Calculated properties

We ran r2SCAN on zinc-blende SiGe in F-43m and found that its average volume per atom is 21 Å³/atom.
We ran PBE on rhombohedral perovskite potassium niobate ((0001) in-plane biaxial strain of +1%) and found that its average volume per atom is 14 Å³/atom. Experiment gives unstrained KNbO3 (P4mm) a volume of 12.98 Å³/atom (diffraction).
We ran rev-vdW-DF2 on monoclinic PtNi$_7$Si$_8$ in Cm (under 5 GPa pressure) and found that its average volume per atom is 12 Å³/atom.
When orthorhombic NbZr$_2$O$_6$ in Immm is calculated with r2SCAN, the average volume per atom is 11 Å³/atom.
We ran PBEsol on tetragonal Sc$_3$Y$_2$N$_5$ in I4/mmm and found that its average volume per atom is 13 Å³/atom.
When rhombohedral magnesium metagermanate in R32 (under 8 GPa pressure) is calculated with SevenNet-0+D3(BJ) (machine-learned potential), the average volume per atom is 9 Å³/atom. In the lab, MgGeO3 (C2/c) at ambient pressure shows a volume of 10.88 Å³/atom (293 K, diffraction).
We ran PBEsol on tetragonal TiNbCo$_6$ in P4/mmm and found that its average volume per atom is 11 Å³/atom.
We ran rev-vdW-DF2 on monoclinic ZrMoS$_4$ in P2/m (under 2 GPa pressure) and found that its average volume per atom is 19 Å³/atom.
We ran r2SCAN on tetragonal Hf$_2$GeSiO$_8$ in I$\bar{4}$m2 and found that its average volume per atom is 11 Å³/atom.
We ran PET-OMAD-S+D3(BJ) (machine-learned potential) on trigonal HfSSe in P3m1 ((0001) in-plane biaxial strain of +2%) and found that its average volume per atom is 22 Å³/atom.
We ran LDA on NiMnFe$_2$B$_4$ in Pm and found that its average volume per atom is 8 Å³/atom.
We ran SevenNet-0+D3(BJ) (machine-learned potential) on zinc-blende cadmium oxide and found that its average volume per atom is 17 Å³/atom. In experiments on CdO (Fm-3m), the volume is 12.94 Å³/atom (diffraction).
When cubic double perovskite BYNO is calculated with r2SCAN, the average volume per atom is 15 Å³/atom. Experimentally, it has a volume of 14.99 Å³/atom (diffraction).
When monoclinic NbTi$_5$C$_2$N$_2$ in C2 ((001) in-plane biaxial strain of -2%) is calculated with GFN1-xTB (tight binding), the average volume per atom is 10 Å³/atom.
When monoclinic Ga$_3$YN$_4$ in Cm is calculated with PBE, the average volume per atom is 13 Å³/atom.
We ran PBE on hexagonal LiMg$_2$ in P6$_3$/mmc and found that its average volume per atom is 22 Å³/atom.
We ran PBEsol on monoclinic PbMg$_5$S$_3$Se$_3$ in Cm and found that its average volume per atom is 26 Å³/atom.
We ran MACE-MPA-0 (machine-learned potential) on tetragonal HgBa$_2$CuO$_4$ in P4/mmm (+1% uniaxial deformation along [100]) and found that its average volume per atom is 19 Å³/atom.
When orthorhombic GeSi$_3$ in Pmn2$_1$ ((010) in-plane biaxial strain of -1.5%) is calculated with PBEsol, the average volume per atom is 20 Å³/atom.
When InGaAsSb in Pmm2 (at 6 GPa) is calculated with LDA, the average volume per atom is 26 Å³/atom.
When Rb2AgInF6 in Fm-3m is calculated with r2SCAN, the average volume per atom is 18 Å³/atom.
We ran PBE on orthorhombic gold(III) selenide in Fdd2 and found that its average volume per atom is 24 Å³/atom.
When orthorhombic KRbFBr in Pmmm (under 3 GPa pressure) is calculated with PET-OMAD-S (machine-learned potential), the average volume per atom is 24 Å³/atom.
We ran MACE-MPA-0+D3(BJ) (machine-learned potential) on monoclinic Zn$_3$Bi$_2$S$_2$Cl$_8$ in C2/m ((001) in-plane biaxial strain of -1%) and found that its average volume per atom is 23 Å³/atom.
When PdNi3Si4 in Pm (-0.75% biaxial strain in the (001) plane) is calculated with GFN1-xTB (tight binding) (remark: doubtful: it relaxed to a cell whose proportions differ from the given one's by over 8%), the average volume per atom is 14 Å³/atom.
We ran PBEsol on Sc2AlGaO6 in Cm and found that its average volume per atom is 11 Å³/atom.
We ran GFN1-xTB (tight binding) on rhombohedral Ge$_5$Si$_2$C$_3$ in R3m and found that its average volume per atom is 16 Å³/atom.
When zinc-blende boron phosphide is calculated with PBE, the average volume per atom is 12 Å³/atom. As measured, it has a volume of 11.68 Å³/atom (diffraction).
We ran BKS (force field) on stishovite (silica) (under 2 GPa pressure) and found that its average volume per atom is 8 Å³/atom. In experiments on SiO2 (P42/mnm) at ambient pressure, the volume is 7.76 Å³/atom (diffraction).
We ran PBE on Mo in Fm-3m and found that its average volume per atom is 16 Å³/atom. Measurements on Mo (Im-3m) find a volume of 15.58 Å³/atom (diffraction).
We ran PBE on tetragonal PrAlSn in I4$_1$md and found that its average volume per atom is 27 Å³/atom.
We ran r2SCAN+rVV10 on Ti3Mo3Co7 in R3m and found that its average volume per atom is 12 Å³/atom.